Simulation summary

crystal & symmetry & system & functional & cell volume per atom [A^3/atom] & expt. \\
\hline
HfTiS6 & Pm & - & PET-OMat-S+D3(BJ) (machine-learned potential) & 18.8 & - \\
In3AlN4 & R3m & - & PET-MAD-S 1.6 (machine-learned potential) & 14.2 & - \\
rhombohedral BaSiF$_6$ & R$\bar{3}$m & - & DFT (PBEsol) & 13.0 & volume 13.08 Å³/atom (diffraction) \\
triclinic NaLi$_2$H$_3$I$_2$ClBr$_3$ & P1 & - & PET-OMat-S+D3(BJ) (machine-learned potential) & 25.9 & - \\
Ta3NbRh4In2 & Amm2 & - & DFT (PBEsol) & 16.6 & - \\
rhombohedral CsSnBr$_3$ & R$\bar{3}$c & - & hybrid DFT (HSE06) & 39.9 & - \\
hcp Co & - & -2% [1$\bar{1}$00] uniaxial strain & PET-OMat-S (machine-learned potential) & 10.7 & unstrained Co (P63/mmc): volume 11.07 Å³/atom (diffraction) \\
orthorhombic CaPtPb$_2$O$_6$ & Cmmm & 5 GPa & hybrid DFT (HSE06) & 13.4 & - \\
rhombohedral Pb$_2$GeSn & R$\bar{3}$m & - & DFT (PBEsol) & 34.8 & - \\
orthorhombic InB$_6$P$_7$ & Imm2 & - & GFN1-xTB (tight binding) & 13.4 & - \\
zinc-blende MgSe & F-43m & +1.2% biaxial strain in the (111) plane & PBEsol+D3(BJ) & 25.7 & - \\
orthorhombic CoSn$_4$ & Ccce & - & DFT (r2SCAN) & 22.2 & - \\
SnC & Cm & - & DFT (LDA) & 15.5 & - \\
orthorhombic ZrGeO$_4$ & Cmmm & -2.25% [100] uniaxial strain & SevenNet-l3i5 (machine-learned potential) & 11.4 & unstrained ZrGeO4 (I41/a): volume 10.41 Å³/atom (diffraction) \\
orthorhombic InAl$_3$PAs$_3$ & Pmm2 & -1% [010] uniaxial strain & PET-MAD-S 1.6 (machine-learned potential) & 23.4 & - \\
triclinic Cu$_2$HgBrCl$_2$I & P1 & - & DFT (PBEsol) & 26.5 & - \\